Simulation summary

- Mn4SeTe3 (P4mm): LDA calculated band gap 0.23 eV
- cobalt(II) sulfide (CoS) (P6$_3$/mmc), pressure: 2 GPa: GGA-PBE calculated band gap 0.00 eV
- ScNbO$_2$ (R$\bar{3}$m): GGA-PBEsol lattice constant a 3.074 Å, lattice constant c 15.65 Å, density 6.605 g/cm³, mean distance to the nearest neighbour 2.175 Å
- HfSi2N4 (Cc): HSE06@PBE calculated band gap 3.14 eV
- Au$_3$In (Pmmn): PBE+D3 density of states within about 0.2 eV of the Fermi level 0.312 states/eV per atom
- Pb$_3$Ti$_2$SnO$_9$ (P4mm): GGA-PBE mean electron effective mass 0.78 electron masses
- BaSrZr$_2$O$_6$ (Amm2), relaxed from orthorhombic Amm2: rigid-ion Morse (force field) (remark: doubtful) shear modulus (Hill average) 101.7 GPa, Young's modulus (Hill average) 256.8 GPa, Poisson's ratio (Hill average) 0.263, longitudinal speed of sound in a polycrystal 7.427 km/s, transverse speed of sound in a polycrystal 4.210 km/s, elastic Debye temperature 570.6 K
- NaMoS3 (Pm-3m), at 3 GPa: GGA-PBE calculated band gap 0.00 eV
- hexagonal close-packed zinc, +2% axial strain in the [0001] direction: r²SCAN (remark: without LO-TO splitting) highest zone-center phonon frequency 135 cm⁻¹ [expt.: unstrained Zn (hcp, P63/mmc): highest zone-centre phonon = 4.57 THz, or 152 cm⁻¹ (80 K, Γ3+ mode)]
- 4H-silicon carbide (P6$_3$mc), biaxially strained by +3.6% in the (0001) plane, cell otherwise fixed: PET-OMAD-S (machine-learned potential) energy relative to the unstrained cell 45.30 meV/atom, mean in-plane stress, positive in tension 17.98 GPa
- γ-gallium selenide (R3m): GW (G₀W₀@PBE) calculated smallest direct gap 1.709 eV [expt.: band gap = 2.1 eV (Photoluminescence)]
- rutile hafnium oxide: r²SCAN calculated smallest direct gap 4.533 eV [expt.: HfO2 (monoclinic, P21/c): smallest direct gap = 5.61 eV (powder, 300 K, diffuse reflectance)]
- rock-salt hafnium nitride (Fm$\bar{3}$m), under biaxial strain of +0.5% in the (001) plane: LDA density of states within about 0.2 eV of the Fermi level 0.296 states/eV per atom, mean Fermi velocity 11.10 10⁵ m/s, energy relative to the unstrained cell 1.250 meV/atom, mean in-plane stress, positive in tension 3.723 GPa
- orthorhombic dicalcium germanide, under biaxial strain of -0.5% in the (001) plane: PET-MAD-S 1.6+D3(BJ) (machine-learned potential) volume 26.9 Å³ per atom [expt.: unstrained Ca2Ge (P63mc): volume = 31.39 Å³/atom (diffraction)]
- Zr4TiN5 (C2/m): GGA-PBE density of states within about 0.2 eV of the Fermi level 0.384 states/eV per atom
- Hf$_2$CB (R$\bar{3}$m), lattice fixed to that of Hf$_2$CN: GGA-PBE density of states within about 0.2 eV of the Fermi level 0.390 states/eV per atom, mean Fermi velocity 6.129 10⁵ m/s
- rutile TiO2 (P42/mnm), -1.2% biaxial strain in the (001) plane: Buckingham (force field) energy relative to the unstrained cell 4.245 meV/atom, mean in-plane stress, positive in tension -5.695 GPa
- Ca$_3$AsPO$_8$ (R3m), +3% axial strain in the [11$\bar{2}$0] direction: PET-OMAD-S (machine-learned potential) energy relative to the unstrained cell 2.604 meV/atom, uniaxial stress, positive in tension 2.650 GPa
- TaO2Cl (P42/mmc), at 4.5 GPa: WC volume 18.2 Å³ per atom
- TaSiC2 (R3m): r²SCAN (remark: doubtful: it includes the strain energy of another functional's geometry) formation energy -0.01 eV per atom
- hexagonal GdCu$_5$: GGA-PBEsol net magnetic moment 1.21 μB per atom
- rhombohedral barium titanate, under biaxial strain of +0.8% in the (0001) plane: HSE06 calculated smallest direct gap 4.585 eV [expt.: unstrained BaTiO3 (P4mm): smallest direct gap = 3.05 eV (298 K, optical absorption)]
- MgPbS$_2$ (P$\bar{4}$m2): LDA volume 27.2 Å³ per atom
- CuSbF$_4$ (R$\bar{3}$m): r²SCAN lattice constant a 3.991 Å, lattice constant c 17.46 Å, density 5.404 g/cm³, mean distance to the nearest neighbour 2.223 Å
- Ga$_4$PAs$_2$Sb (R3m), under biaxial strain of +2% in the (0001) plane: GGA-PBEsol volume 24.2 Å³ per atom
- rhombohedral BiAlO$_3$, under biaxial strain of -2.25% in the (0001) plane: r²SCAN mean electron effective mass 0.35 electron masses
- ZrRuC (P$\bar{6}$2m): GGA-PBE bulk modulus 248 GPa
- Si$_5$GeN$_8$ (Pm): GGA-PBEsol volume 10.8 Å³ per atom
- Sc4Co4Ge5Si2 (I4/mmm): GGA-PBE net magnetic moment 0.00 μB per atom
- HfWSe$_2$Te$_2$, ultrathin sheet: r²SCAN density of states within about 0.2 eV of the Fermi level 0.567 states/eV per atom
- In$_6$PAs$_5$ (P3m1): PBE+D3(BJ) (remark: doubtful: it includes the strain energy of another functional's geometry) formation energy -0.17 eV per atom
- rock-salt indium monotelluride, pressure: 4 GPa: GGA-PBE volume 28.6 Å³ per atom [expt.: InTe (Fm-3m) at ambient pressure: volume = 29.22 Å³/atom (diffraction)]